DFT results

Task: estimate the HSE result for a (100) slab of orthorhombic Bi2LaSb2 [Cmcm] (film thickness 9.0 Å).
Answer: calculated band-gap energy 0.0 eV

Q: What does HSE give for a (010) slab of monoclinic AlSr2GeP [P2_1/m] (film thickness 12.7 Å)?
A: The calculated band-gap energy is 0.8 eV.

Task: estimate the HSE result for monoclinic Mo2V3TiHf [C2/m].
Answer: calculated band-gap energy 0.0 eV

Task: estimate the HISS result for a slab model of the (11-20) surface of GaPt2Mg4Ge (slab thickness of about 11 Å, indexed in the ordered cell, Mg atoms nearest the surface replaced with Hg).
Answer: calculated band-gap energy 0.0 eV

Task: estimate the HSE12s+SOC result for a (100) slab of tetragonal CrMoW [P4/nmm] (film thickness 4.6 Å).
Answer: calculated band-gap energy 0.0 eV

Task: estimate the HSE result for a (10-10) slab of hexagonal MnGe [P6/mmm] (film thickness 15.9 Å).
Answer: calculated band-gap energy 0.0 eV
Measurements on bulk MnGe (P213) find a band gap of 0 eV (a metal, no gap).

Task: estimate the HSE result for a (10-10) slab of hexagonal Al3In2PdY3 [P-62m] (film thickness 18.5 Å).
Answer: calculated band-gap energy 0.0 eV

Q: What does HSEsol give for a slab model of the (11-20) surface of SnIn2SrO6 (slab thickness of about 11 Å, indexed in the ordered cell, O atoms nearest the surface replaced with S)?
A: The calculated band-gap energy is 2.7 eV.

Q: What does HSE give for orthorhombic Ni3Fr2S4 [Fmmm]?
A: The calculated band-gap energy is 2.4 eV.

Q: What does GGA-PBEsol give for a (010) slab of orthorhombic Zn2NiSc3 [Cmmm] (film thickness 20.6 Å)?
A: The calculated band-gap energy is 0.0 eV.

Q: What does optPBE-vdW give for a sheet of 4H-AgI [P63mc] (2 layers)?
A: The calculated band-gap energy is 1.8 eV.
As measured, bulk AgI (wurtzite, P63mc) has a band gap of 2.8 eV (300 K).

Task: estimate the LDA result for Ni2SnAs [Pmmn].
Answer: calculated band-gap energy 0.0 eV